NiSnO2Cl2, 2D sheet, uniaxial Δa/a0 = +0.75%, with a the shortest lattice vector / DFT (LDA) / maximum atom-resolved spin moment 1.463 Bohr magnetons / energy relative to the unstrained structure 0.375 meV/atom
SrMnBi2 [I-4m2, no. 119], +0.75% [110] uniaxial strain / DFT-PBE / maximum atom-resolved spin moment 4.476 Bohr magnetons [measured: unstrained SrMnBi2 (I4/mmm): ordered moment 3.75 μB (single crystal, for Mn, 10 K, single-crystal neutron diffraction)]
ZnNiC2O6 [R-3, no. 148] / DFT-PBEsol / maximum atom-resolved spin moment 1.610 Bohr magnetons
SrBi2Mn2O8 [R-3, no. 148] / DFT-r2SCAN / maximum atom-resolved spin moment 2.750 Bohr magnetons
La3Mn5HfO14 [P321] / DFT-r2SCAN / maximum atom-resolved spin moment 4.060 Bohr magnetons
MnFeAs [P-62m, no. 189] / DFT-PBE / maximum atom-resolved spin moment 2.977 Bohr magnetons [measured: MnFeAs (Cu2Sb type, P4/nmm): ordered moment 3.6 μB (for Mn, M(II) site, mainly Mn)]
Mn3SnP4O16 [Pm, no. 6] / DFT-r2SCAN / maximum atom-resolved spin moment 4.480 Bohr magnetons
MnMg [Pm-3m, no. 221] / DFT (LDA) (remark: not the ground state) / maximum atom-resolved spin moment 3.014 Bohr magnetons